Task: estimate the GGA-PBE result for CoNiSi4 in R-3m, rhombohedral.
Answer: density of electronic states g(E) within roughly 0.4 eV on either side of the Fermi level 0.203 states/eV per atom

Q: What does r²SCAN give for boron on the silicon site (BSi) (site 4 of 4) in MoSi4C5 in P3m1, trigonal (1 in 16)?
A: The density of electronic states g(E) within roughly 0.4 eV on either side of the Fermi level is 0.180 states/eV per atom.

Q: What does LDA give for Mo5Ge3 in I4/mcm, tetragonal?
A: The density of electronic states g(E) within roughly 0.4 eV on either side of the Fermi level is 0.619 states/eV per atom.

Q: What does SCAN give for Nb7TiN8 in Pmm2, orthorhombic?
A: The density of electronic states g(E) within roughly 0.4 eV on either side of the Fermi level is 0.264 states/eV per atom.

Task: estimate the r²SCAN result for Al substituting for Ca in Pd5CaSe in P4/mmm (1 in 4).
Answer: density of electronic states g(E) within roughly 0.4 eV on either side of the Fermi level 0.369 states/eV per atom

Task: estimate the r²SCAN result for niobium on the tantalum site (NbTa) in TaYC2 in R-3m, rhombohedral (1 in 7).
Answer: density of electronic states g(E) within roughly 0.4 eV on either side of the Fermi level 0.165 states/eV per atom

Q: What does GGA-PBE give for CrWNb2N2 in P4mm, tetragonal?
A: The density of electronic states g(E) within roughly 0.4 eV on either side of the Fermi level is 0.353 states/eV per atom.

Task: estimate the r²SCAN result for neutral interstitial nitrogen (N_{i}) in WN in P63/mmc, hexagonal (32-atom cell).
Answer: density of electronic states g(E) within roughly 0.4 eV on either side of the Fermi level 0.314 states/eV per atom

Q: What does r²SCAN+rVV10 give for Al4ZrBaGe4 in P2/m, monoclinic?
A: The density of electronic states g(E) within roughly 0.4 eV on either side of the Fermi level is 0.362 states/eV per atom.

Q: What does r²SCAN give for Ta4NbC5 in C2/m?
A: The density of electronic states g(E) within roughly 0.4 eV on either side of the Fermi level is 0.317 states/eV per atom.

Experiment gives YB2C2 (P4/mbm) a shear modulus of 87 GPa (polycrystal) and a Young's modulus of 207 GPa (polycrystal).
Q: What does GGA-PBEsol give for YB2C2 in P4/mbm, tetragonal?
A: The density of electronic states g(E) within roughly 0.4 eV on either side of the Fermi level is 0.169 states/eV per atom, the polycrystalline shear modulus in the Voigt-Reuss-Hill approximation is 132.7 GPa, the Hill-averaged Young's modulus is 321.7 GPa, the C11 is 537.6 GPa, the C12 is 213.9 GPa and the C13 is 41.71 GPa.

Task: estimate the GGA-PBEsol result for a neutral tantalum monovacancy (VTa) in Co2IrTa in P4/mmm, tetragonal (32-atom cell).
Answer: density of electronic states g(E) within roughly 0.4 eV on either side of the Fermi level 1.087 states/eV per atom

Task: estimate the WC result for InSb in Cmcm.
Answer: density of electronic states g(E) within roughly 0.4 eV on either side of the Fermi level 0.405 states/eV per atom

Task: estimate the PBE+D3(BJ) result for zirconium on the titanium site (ZrTi) (site 1 of 2) in Ti3LiS6 in P-3m1, trigonal (1 in 12).
Answer: density of electronic states g(E) within roughly 0.4 eV on either side of the Fermi level 0.349 states/eV per atom

Task: estimate the GGA-PBEsol result for L12 LaPb3 in Pm-3m.
Answer: density of electronic states g(E) within roughly 0.4 eV on either side of the Fermi level 0.569 states/eV per atom

Q: What does GGA-PBE give for SnGe7C4 in Cm?
A: The density of electronic states g(E) within roughly 0.4 eV on either side of the Fermi level is 0.139 states/eV per atom.